Computed values

According to PBE+D3(BJ), ScGa2P2As (P-6m2, hexagonal) has an atomic volume of 24.2 Å3/atom.
According to PBEsol, Ga3AlO6 (Cm, monoclinic) has an atomic volume of 10.2 Å3/atom.
According to PBE, PdAg (P-6m2, hexagonal) has an atomic volume of 16.4 Å3/atom.
At the r2SCAN+rVV10 level, open-framework elemental silicon (Si24) shows an atomic volume of 21.6 Å3/atom. As measured, Si (Fd-3m) has a volume of 20.02 Å³/atom (298 K, diffraction).
At the PBE level, ZrTa2NbN4 (Cmmm, orthorhombic) (P = 3 GPa) shows an atomic volume of 11.0 Å3/atom.
According to PET-MAD-S 1.6 (machine-learned potential), In2GaAlS6 (Cm, monoclinic) has an atomic volume of 22.3 Å3/atom.
According to MACE-MPA-0 (machine-learned potential), TaRu2Co3 (P3m1, trigonal) has an atomic volume of 13.2 Å3/atom.
According to MACE-MPA-0 (machine-learned potential), Mg2CdZnO4 (P4/mmm) (-1% biaxial strain in the (100) plane) has an atomic volume of 10.9 Å3/atom.